DFT results

Compound; Symmetry; Case; Functional; Remark; Result; experiment
Ta2W2Mo; I4mm; Nb substituting for Ta (next to 4 Mo, 5 Ta and 5 W), under +3% of biaxial strain in the (001) plane, 25% Nb; r²SCAN; -; mean density of states in a window of roughly ±0.4 eV centred on EF 0.574 states/eV per atom; -
diamond-cubic germanium; -; (001) surface, 13.0 Å film with H-terminated surfaces; PBE; -; electron affinity (EA) 3.98 eV; -
GST124 (GeSb2Te4); R-3m, no. 166; (10-11) surface, 3.8 Å thick; r²SCAN; -; γ_surf 0.34 J/m2; -
ordered In0.75Ga0.25P; R3m, no. 160; neutral Ga monovacancy (V_{Ga}), 32-site supercell, all Δμ = 0 relative to the elemental phases; PBEsol; doubtful; defect formation enthalpy ΔHf 4.02 eV; -
AlBN2; Cm, no. 8; -; r²SCAN; -; effective mass of electrons 0.75 m_0; -
As2STe2; Cm, no. 8; (010) surface, 5.9 Å thick; PBEsol; -; electron affinity (EA) 4.42 eV; -
LiNbS3; R3c, no. 161; (11-20) surface, 6.3 Å thick; SevenNet-l3i5 (machine-learned potential); -; γ_surf 0.19 J/m2; -
SnSe2O6; P21/c, no. 14; -; PBEsol; -; "a-axis lattice constant 4.809 Å; lattice parameter b 8.595 Å; c-axis lattice parameter 7.015 Å; angle β between the conventional lattice vectors a and c 110.9 °"; a = 4.784, b = 8.529, c = 6.943 Å (single crystal, single-crystal X-ray diffraction, on the paper's own axes)
Si3CGe2; I-4m2, no. 119; -; PBEsol; -; ΔEf 0.29 eV atom⁻¹; -
Nb4CN; P21/m, no. 11; -; MS2; doubtful: it includes the strain energy of another functional's geometry; ΔEf -0.71 eV atom⁻¹; -
CaFCl; P4/nmm, no. 129; +0.75% biaxial strain in the (001) plane; HSE06@PBE; -; "calculated widest gap in the density of states around EF 7.273 eV; calculated electronic gap between occupied and empty levels 7.273 eV"; -
In4AlP3As2; R3m, no. 160; (11-20) surface, 6.3 Å thick; PBE; -; valence band maximum below the vacuum level 5.19 eV; -